Computed values

We ran r2SCAN+rVV10 on a cobalt dopant on an aluminum site (Co_Al) in chalcopyrite AgAlSe2 (25% Co) and found that its maximum atom-resolved spin moment is 2.191 μ_B.
When a ruthenium dopant on a tantalum site (Ru_Ta) (6-fold site) in H1 Li1 O7 Sr1 Ta2 [Ama2, No. 40] (25% Ru) is calculated with HISS (remark: doubtful: differences from other cells or methods may come from unequal k-meshes, smearings or other settings), the maximum atom-resolved spin moment is 1.845 μ_B.
When Cr3 In1 Mg2 S8 [R-3m, No. 166] is calculated with r2SCAN+rVV10 (remark: not the ground state), the maximum atom-resolved spin moment is 2.909 μ_B.
We ran r2SCAN+rVV10 on Mg5CuO6 [C2/m] and found that its maximum atom-resolved spin moment is 0.681 μ_B.
We ran DFT (PBEsol) on beta-CoSO4 (remark: not the ground state) and found that its maximum atom-resolved spin moment is 2.537 μ_B. Measurements on it find an ordered moment of 3.22 μB (for Co, 4.2 K, neutron diffraction).
When an oxygen dopant on a nitrogen site (O_N) (1-fold site) in Li1 N3 [R-3m, No. 166] (1 in 24) is calculated with BEEF-vdW (remark: doubtful: the cell's symmetry or starting geometry may have kept it from a lower structure), the maximum atom-resolved spin moment is 0.340 μ_B.
When Ni1 O4 Se1 [Cmcm, No. 63] is calculated with DFT (PBEsol), the maximum atom-resolved spin moment is 1.567 μ_B.
We ran HSE12 on a (100) slab of Mg2 Mn1 Se3 [Imm2, No. 44] (6.3 Å film) (remark: not the ground state) and found that its maximum atom-resolved spin moment is 4.545 μ_B.